Calculated properties

Crystal & Symmetry & System & lab value & Method & Remark & Result \\
\hline
ordered In$_{0.75}$Ga$_{0.25}$As$_{0.75}$Sb$_{0.25}$ & Pm & +0.75% strain applied along the [001] axis & - & HISS+SOC & - & computed smallest direct gap 0.188 eV; energy relative to the unstrained structure 0.604 meV per atom; tension-positive uniaxial stress 0.807 GPa \\
B$_{2}$PAs & Pmc2$_{1}$ & - & - & DFT-HSE06 & - & computed smallest direct gap 1.754 eV \\
Sc$_{2}$SbAsO$_{6}$ & R3m & biaxially strained by -0.8% in the (10-10) plane & - & DFT (LDA) & - & computed smallest direct gap 3.967 eV \\
thallium tantalum sulfide (Tl$_{3}$TaS$_{4}$) & I-43m & - & optical gap 2.6 eV (optical transmittance edge) & DFT-PBEsol & - & computed smallest direct gap 2.425 eV \\
Fr2PdH6 & Fm-3m & at 1 GPa & - & DFT-HSE06 & - & computed smallest direct gap 4.322 eV \\
rubidium zinc arsenide (RbZnAs) & P6$_{3}$/mmc & - & - & DFT-HSE06 & - & computed smallest direct gap 0.969 eV \\
ordered Cs$_{0.5}$Na$_{0.5}$MgSb & P-3m1 & - & - & sX-LDA & - & computed smallest direct gap 1.467 eV \\
RbTl2NbSe4 & I-42m & - & - & DFT-HSE06 & - & computed smallest direct gap 2.859 eV \\
zinc indium gallium oxide (Zn$_{4}$InGaO$_{7}$) & P6$_{3}$/mmc & biaxially strained by +2.4% in the (0001) plane & - & DD-r2SCANH & - & computed smallest direct gap 3.649 eV \\
RaSe & Fm-3m & on the lattice of RaTe & - & optB88-vdW & - & computed smallest direct gap 1.813 eV \\
thorium osmium hydride (ThOsH$_{6}$) & R-3m & +3% biaxial strain parallel to (10-10), zero out-of-plane strain & - & HSE12 & - & computed smallest direct gap 4.027 eV \\
ordered Sn$_{0.25}$Ge$_{0.5}$Si$_{0.25}$Se$_{2}$ & P-4 & - & - & DFT-r2SCAN & - & computed smallest direct gap 2.034 eV \\
tetragonal silicon(IV) sulfide & I-42d & [110], [001] shear strain component = +3.38% & - & DFT-HSE06 & - & computed smallest direct gap 4.326 eV \\
ZnGa2SnN4 & I-4 & - & - & DFT-HSE06 & - & computed smallest direct gap 1.947 eV; orientationally averaged effective hole mass (harmonic average) 0.350 m₀ \\
Mo$_{3}$S$_{4}$SeTe & Cm & pressure: 4 GPa & - & HSE06+D3(BJ) & - & computed smallest direct gap 1.815 eV \\
lead cadmium tin sulfide (Pb$_{3}$CdSn$_{2}$S$_{6}$) & Amm2 & - & - & DFT-HSE06 & - & computed smallest direct gap 0.456 eV; orientationally averaged effective hole mass (harmonic average) 0.208 m₀ \\
rubidium cadmium zirconium oxide (Rb$_{2}$CdZrO$_{4}$) & I-4 & - & - & DD-r2SCANH & - & computed smallest direct gap 6.187 eV \\
1T-hafnium disulphide & - & [1-100], [11-20] shear strain component = +3% & - & HSE06+D3(BJ) & - & computed smallest direct gap 2.712 eV \\
ordered Cu$_{2}$HgSi$_{0.5}$Ge$_{0.5}$S$_{4}$ & Pm & -1% strain applied along the [100] axis & - & DFT-HSE06 & - & computed smallest direct gap 1.477 eV; energy relative to the unstrained structure 0.730 meV per atom; tension-positive uniaxial stress -1.180 GPa \\
Cs$_{2}$KZrOH$_{5}$ & I4mm & +0.5% strain applied along the [100] axis & - & DFT-HSE06 & - & computed smallest direct gap 3.759 eV \\
LaCu$_{4}$In intermetallic & F-43m & biaxially strained by +1% in the (001) plane & - & Hartree-Fock & - & computed smallest direct gap 3.751 eV \\
Cd2ZnTe3 & Imm2 & - & - & DFT-PBEsol & - & computed smallest direct gap 0.764 eV \\
zinc(II) oxide & P3m1 & - & ZnO (P63mc): band gap 3.3 eV (298 K) & optB88-vdW & - & computed smallest direct gap 0.802 eV \\
tetragonal BaO2 & I4/mmm & -1% uniaxial strain along [100] & - & GLLB-SC & - & computed smallest direct gap 5.497 eV \\
molybdenum(IV) telluride & P-6m2 & - & MoTe2 (P63/mmc): smallest direct gap 1.06 eV (spectroscopic ellipsometry) & rVV10 & - & computed smallest direct gap 0.954 eV \\
ZnCd$_{2}$SeTe$_{2}$ & P3m1 & - & - & HSE06@PBE & - & computed smallest direct gap 0.764 eV \\
strontium tin oxide (SrSnO$_{2}$) & Pmmn & - & - & DFT-HSE06 & - & computed smallest direct gap 1.919 eV \\
In2SeS & Cm & +2% uniaxial strain along [010], other dimensions held & - & HSE06+D3(BJ) & - & computed smallest direct gap 2.057 eV \\
Ca$_{2}$InSbO$_{6}$ & C2/m & biaxially strained by -1.6% in the (100) plane & unstrained Ca2InSbO6 (P21/c): band gap 4.5 eV (powder, diffuse reflectance) & DFT (LDA) & - & computed smallest direct gap 2.563 eV \\
cadmium mercury zinc telluride (Cd$_{3}$HgZn$_{2}$Te$_{6}$) & P3m1 & - & - & evGW0@PBEsol & - & computed smallest direct gap 0.940 eV \\
CdZn3Se2Te2 & Pm & - & - & DFT (LDA) & doubtful: the result may owe much to the strain of another method's geometry & computed smallest direct gap 0.338 eV \\
strontium gallium phosphide (SrGa$_{2}$P$_{2}$) & P6$_{3}$/mmc & at the lattice parameters of SrAl$_{2}$P$_{2}$ & - & r2SCANh & - & computed smallest direct gap 1.321 eV \\